{"formula": "Lu2O2Se", "sg": "P-3m1", "case": "(11-20) surface, 5.6 Å film", "xc": "r²SCAN", "ionisation energy [eV]": 4.43}
{"formula": "AuCu4MgZn3", "sg": "Fmm2, No. 42", "xc": "SevenNet-l3i5 (machine-learned potential)", "B0 [GPa]": 104}
{"formula": "Ni8AgCu4Sn3", "sg": "Pmmm", "case": "Ga substituting for Ni (next to 2 Ag, 4 Cu, 4 Ni and 2 Sn), 1 in 16", "xc": "PBEsol", "substitutional energy [eV]": 0.08}
{"formula": "stannite-type CZTSe", "case": "oxygen incorporated on the selenium sublattice, substitution level 1/16", "xc": "vdW-DF-cx", "calculated largest energy gap near the Fermi level [eV]": 0.229, "calculated energy of the lowest unoccupied state relative to the highest occupied state [eV]": 0.000, "experiment": "undoped Cu2ZnSnSe4 (I-4): band gap = 1.0 eV"}
{"formula": "TaGe2 (tantalum digermanide)", "sg": "P3_212, No. 153", "case": "molybdenum incorporated on the tantalum sublattice, substitution level 1/9", "xc": "HSE06", "substitutional energy [eV]": 0.57}
{"formula": "tetradymite-type Bi2Te2Se", "case": "iodine incorporated on the selenium sublattice, substitution level 1/7", "xc": "r2SCAN+D3(BJ)", "a-axis lattice constant [Å]": 4.350, "c-axis lattice parameter [Å]": 30.87, "mean dopant-site bond length (CN = 6) [Å]": 3.330, "per-atom volume change ΔV/V0 [%]": 1.797}
{"formula": "HfNi6Ge6", "sg": "P6/mmm, No. 191", "case": "(10-11) surface plane, t_film = 3.8 Å", "xc": "vdW-DF-cx", "work function φ [eV]": 4.58}
{"formula": "Cd2BiAsO6", "sg": "Cmc2_1, No. 36", "case": "neutral hydrogen interstitial, 40 atoms per supercell", "xc": "MGGAC", "calculated largest energy gap near the Fermi level [eV]": 2.994, "calculated energy of the lowest unoccupied state relative to the highest occupied state [eV]": 0.000}
{"formula": "Mg3Y3CuZnAl", "sg": "P-6, No. 174", "xc": "PBEsol", "DOS within ~0.4 eV of EF [states/eV per atom]": 0.726}
{"formula": "TiNi2Cu", "sg": "Pmmn, No. 59", "case": "(100) surface plane, t_film = 6.3 Å", "xc": "HSE06", "calculated Eg [eV]": 0.00}
{"formula": "MnFe5Co2Ni2", "sg": "P4mm, No. 99", "case": "iridium incorporated on the cobalt sublattice (next to 4 Co and 8 Fe), Ir doping level: 25%", "xc": "PBEsol", "remark": "doubtful", "DOS within ~0.4 eV of EF [states/eV per atom]": 1.216, "spin polarization near EF [%]": 9.19, "net μ_spin per cell [Bohr magnetons]": 20.54, "maximum site-projected spin moment [Bohr magnetons]": 2.379}
{"formula": "Sc6Sb5Se", "sg": "C2/m", "case": "neutral Sb vacancy (site 1 of 3), 36-atom cell", "xc": "r²SCAN", "DOS within ~0.4 eV of EF [states/eV per atom]": 0.355}
{"formula": "FePt2", "sg": "I4/mmm, No. 139", "case": "(101) surface plane, t_film = 13.2 Å", "xc": "r²SCAN", "work function φ [eV]": 4.86}
{"formula": "bcc tantalum", "case": "(311) surface plane, t_film = 3.5 Å", "xc": "vdW-DF2", "work function φ [eV]": 4.33, "experiment": "Ta (Im-3m): work function = 4.19 eV (thermionic)"}
{"formula": "RbK2Bi", "sg": "P-6m2", "case": "(11-20) surface, 9.3 Å film", "xc": "r2SCAN+D4", "remark": "doubtful: the gap is so narrow that the bands may be crossed or inverted", "calculated lowest direct band-gap energy E_dir [eV]": 0.047}
{"formula": "BaSrTe2", "sg": "R-3m", "case": "(10-10) surface, 8.3 Å film", "xc": "HSE06", "calculated Eg [eV]": 1.41}
{"formula": "Cu2SiTe3", "sg": "Cc, No. 9", "case": "(010) surface plane, t_film = 12.5 Å", "xc": "HISS", "calculated lowest direct band-gap energy E_dir [eV]": 1.035}
{"formula": "Mg4Ti2SiGeN8", "sg": "Pm, No. 6", "xc": "HSE06", "volume [A^3/atom]": 11.7}
{"formula": "V3Mo5N8", "sg": "P-6m2, No. 187", "xc": "r²SCAN", "a-axis lattice constant [Å]": 2.814, "c-axis lattice parameter [Å]": 22.11}
{"formula": "Co21B6Sn2", "sg": "Fm-3m", "xc": "PET-OMat-S (machine-learned potential)", "ΔHf [eV atom⁻¹]": -0.18}
{"formula": "ZrSSe", "sg": "P2/m", "case": "sheet, 3 layers", "xc": "HISS", "electron affinity [eV]": 5.26}
{"formula": "SeS7", "sg": "P1, No. 1", "xc": "r2SCAN+D3(BJ)", "me* [m_0]": 0.65}
{"formula": "LiO8", "sg": "P-1", "case": "K substituting for Li, 1 in 4", "xc": "optB88-vdW", "remark": "doubtful: it includes the strain energy of another functional's geometry", "substitutional energy [eV]": -0.23}
{"formula": "Cu2Si", "sg": "P-62m", "case": "neutral Cu-on-Si antisite (site 1 of 2), 27-atom cell, Cu-rich", "xc": "HSE06", "remark": "doubtful: it includes the strain energy of another functional's geometry", "ΔEf [eV]": -0.50}
{"formula": "InAu2Sb", "sg": "P4/mmm, No. 123", "case": "(110) surface plane, t_film = 5.6 Å", "xc": "rev-vdW-DF2", "remark": "doubtful", "DOS within ~0.2 eV of EF [states/eV per atom]": 0.441}
{"formula": "MgGa3", "sg": "Pm-3m, No. 221", "case": "(111) surface plane, t_film = 11.9 Å", "xc": "r²SCAN", "DOS within ~0.2 eV of EF [states/eV per atom]": 0.322}
{"formula": "NbFeIrAl", "sg": "F-43m", "case": "(110) surface, 6.4 Å film", "xc": "optPBE-vdW", "remark": "doubtful: it includes the strain energy of another functional's geometry", "surface energy σ [J m⁻²]": 2.13}
{"formula": "TiSSe", "case": "nitrogen incorporated on the sulfur sublattice in a sheet, substitution level 1/12", "xc": "PBEsol", "work function φ [eV]": 5.61}
{"formula": "Li2CaI4", "sg": "C2/m, No. 12", "case": "(010) surface plane, t_film = 11.4 Å", "xc": "LDA", "ionisation energy [eV]": 5.87}
{"formula": "ZnGa2GeO6", "sg": "P-3m1", "case": "neutral O vacancy (next to 3 Ga), 40-atom cell", "xc": "r²SCAN", "calculated energy of the lowest unoccupied state relative to the highest occupied state [eV]": 0.044}
{"formula": "MoPtPdNi", "sg": "P4mm, No. 99", "case": "neutral missing molybdenum atom, 32 atoms per supercell", "xc": "HSE06", "DOS within ~0.4 eV of EF [states/eV per atom]": 0.587}
{"formula": "Mg3Sc4Se8", "sg": "C2/m", "xc": "HSE06", "DOS within ~0.4 eV of EF [states/eV per atom]": 0.249}